Computed values

Our DFT code (PBEsol) run on GaN: the GaN(10−10) surface with 2 Cl and 1 H added, structure e16964 finished: energy relative to the starting structure = -0.54 eV
GGA-PBEsol run on system of composition In2PSb finished: formation energy relative to the binaries = 49.7 meV atom⁻¹
r²SCAN run on Rb4Zr6SbTe11 (001) (space group Pm) finished: E_surf = 0.25 J m-2
Our DFT code (LDA, rigid bands) run on H|Ge1Si1|F at −3% strain with 6×10¹² holes per cm² finished: electric-field-induced change in Eg = 22 meV
GGA-PBE run on AcSb (space group Fm-3m), (100) surface finished: E_surf = 0.46 J m-2
HSE run on ThTeF2 (space group Cmcm) finished: computed energy band gap = 2.58 eV
Our DFT code (r2SCAN) run on Si grown at 800 °C and doped with Ga to 10^19.5 cm⁻³ (remark: an upper limit) finished: base-10 logarithm of the compensating charge per cubic centimeter = 12
r²SCAN run on RhSn (space group Pnma) finished: magnetic moment = 0.00 Bohr magnetons per atom
r2SCAN+rVV10 run on TiGeSe (space group P4/nmm) finished: calculated density = 6.53 g/cm³, cohesive energy Ec = 4.79 eV atom⁻¹, total DOS at the Fermi energy = 0.235 per eV per atom
r²SCAN run on NdNiAl4 (space group Cmcm) finished: enthalpy of formation = -0.57 eV atom⁻¹
r2SCAN+rVV10 run on ScAg4 (space group I4/m) finished: volume = 17.4 Å³/atom [expt.: volume = 17.58 Å³/atom (diffraction)]
r²SCAN run on MgAu4 (301) (space group I4/m) finished: vacuum work function = 4.53 eV
GGA-PBE run on Ni5S8 (01-12) (space group R-3m), no spin finished: E_surf = 0.16 J m-2
r²SCAN run on KNa2AlH6 (space group R3) finished: volume = 12.2 Å³/atom
r²SCAN run on TmPtIn (space group P-62m), interstitial H (remark: 4f moments left out) finished: binding energy of an extra hydrogen atom to the host lattice = 0.26 eV, partial atomic volume of a single added H atom = 3.9 Å^3, M_tot(host cell + one H atom) − M_tot(host cell) = 0.00 μ_B
Our DFT code (r2SCAN) run on GaAs with 35% AlAs, doped with 10^17 cm⁻³ Ge, grown at 800 °C with anion share 0 finished: log₁₀ of the valence-band hole concentration in cm⁻³ = 16.85, log10 concentration at the solubility limit (at./cm³) = 19.91, chemical-potential supersaturation = -0.978 eV
Our DFT code (LDA) run on ZrN on 2.3 nm HfO2 and 0.7 nm SiO2, cap plane with 1 Ti and 1 Zr, oxygen plane with 3 vacant, contact plane with 4 vacant, second plane with 3 O finished: threshold gate voltage = -0.0362 V, log10 of the gate leakage current density = -4.54 A/cm², effective work function (EWF) = 4.18 eV, work of separation (WoS) = 6.43 J m-2
r²SCAN run on Li2HfO3 (space group C2/c) finished: calculated density = 6.69 g/cm³, energy relative to the most stable decomposition products = -23 meV atom⁻¹, cohesive energy Ec = 6.01 eV atom⁻¹ [expt.: Li2HfO3 (Cc): density = 6.54 g/cm³ (directly measured, not X-ray density)]
RPBE run on AcCo2P2 (space group I4/mmm), (001) surface finished: E_ads(C) from RPBE = 3.22 eV, E_ads of CH3 (RPBE) = 0.17 eV, RPBE-calculated ΔE_ads(C) − ΔE_ads(CH3) = 3.05 eV
HSE run on KTl3UO5 (space group Cm) finished: computed energy band gap = 2.90 eV
r²SCAN run on Ba6SrO2(O2)5 (space group Cm) finished: calculated density = 5.58 g/cm³, energy relative to the most stable decomposition products = 25 meV atom⁻¹, cohesive energy Ec = 4.76 eV atom⁻¹
r2SCAN+D4 run on YTeBr (space group Cmcm) finished: volume = 35.2 Å³/atom
r²SCAN run on NiB (space group Cmcm), interstitial H finished: binding energy of an extra hydrogen atom to the host lattice = -1.53 eV, partial atomic volume of a single added H atom = 3.3 Å^3, M_tot(host cell + one H atom) − M_tot(host cell) = 0.00 μ_B
r²SCAN run on Cs3YAsO3(AsO4) (space group P3m1) finished: magnetic moment = 0.00 Bohr magnetons per atom
Our DFT code (PBE) run on Os3Au/Ru(0001) at −1% strain, 150 °C, 100 Pa finished: E_exch with layer 2 (minimum) = -0.32 eV, E_act for OH + H = 0.92 eV, log10 of the cleaning time in s = 6.41
r2SCAN+rVV10 run on Tl2Cd2O3 (space group P2_1/c) finished: computed direct band gap = 1.44 eV
r²SCAN run on PrPtGeSi2 (space group Imm2) (remark: 4f moments left out) finished: magnetic moment = 0.00 Bohr magnetons per atom
r²SCAN run on ThCu2Sn2 (space group P4/nmm) finished: calculated density = 9.54 g/cm³, energy relative to the most stable decomposition products = 12 meV atom⁻¹, cohesive energy Ec = 4.42 eV atom⁻¹, total DOS at the Fermi energy = 0.22 per eV per atom
r2SCAN+rVV10 run on TlAlTe2 (space group I4/mcm) finished: calculated density = 6.52 g/cm³, energy relative to the most stable decomposition products = -100 meV atom⁻¹, cohesive energy Ec = 3.33 eV atom⁻¹
VASP (PBEsol, Makov-Payne) run on C impurity in Al18Ga28In2N48 strained by +2% finished: (+/−) CTL depth = -0.395 eV, U (correlation energy) = 0.863 eV, photoionization energy = 0.485 eV
GGA-PBEsol run on 6-micron film of diamond-structure carbon containing 4 × 10¹⁵ dopants per cm³ finished: formation energy relative to the binaries = 0.0 meV atom⁻¹
HSE06 defect energies with mass action run on 500 °C-annealed MoS2 with a WS2 content of 10% and tantalum doping of 10^20.59 cm⁻³ (growth conditions: 1100 °C, anion share 0.7, 10^−2 bar hydrogen) (remark: hydrogen from H2 or its compound with the anion, whichever gives it the lower chemical potential) finished: log₁₀ of the valence-band hole concentration in cm⁻³ = 20.59, log10 concentration at the solubility limit (at./cm³) = 20.78, chemical-potential supersaturation = -0.139 eV